intermetallic ScTa₂Ga₄ (I4/mmm), (001)-plane biaxial strain: -0.75%
functional: HSE
atomic volume: 17 A^3/atom

MgVN2 (R-3m), no spin
functional: v2-sregTM
N(E) within ~0.4 eV of EF: 0.492 states/eV per atom

SC16 AlAs
functional: r²SCAN
atomic volume: 21 A^3/atom
expt.: AlAs (F-43m): volume = 22.67 Å³/atom (diffraction)

TaSn₃Se₆Te₂ (P6̄m2)
functional: LDA
remark: doubtful: it includes the strain energy of another functional's geometry
formation energy from the elements: -0.2 eV per atom

Sr2Tl2Se5 (Ima2)
functional: PET-OMAD-S (machine-learned potential)
atomic volume: 30 A^3/atom

rutile VO₂ (P4₂/mnm)
functional: GGA-PBEsol
C13: 164.5 GPa
C33: 435.6 GPa
C44: 134.3 GPa
largest local magnetic moment (spin contribution): 1.016 μ_B
VRH Poisson's ratio: 0.293

LaZnSi (P-6m2)
functional: r²SCAN
elastic Debye temperature θD: 381.2 K

In₃Ga₄PAs₆ (R3m)
functional: r²SCAN
atomic volume: 25 A^3/atom

Ge₂SnS₂Te (P3̄m1)
functional: HSE
computed band gap: 0.2 eV

SrZnF4 (I41/a), +1.5% biaxial strain in the (100) plane, other dimensions held
functional: HSE
computed direct band gap: 7.448 eV
optical transition energy (median): 16.04 eV

Al₆N₅As (R3)
functional: PET-OMAD-S (machine-learned potential)
C44: 77.72 GPa
VRH Poisson's ratio: 0.266
empirical-model Hv: 13.26 GPa
polycrystalline longitudinal elastic wave velocity vl: 8.845 km/s
speed of sound (shear waves, polycrystal): 4.993 km/s
elastic Debye temperature θD: 721.1 K

Pb₂Cd₂S₃Se (Pmm2)
functional: GGA-PBEsol
remark: without LO-TO splitting
top zone-centre optical mode: 255 cm⁻¹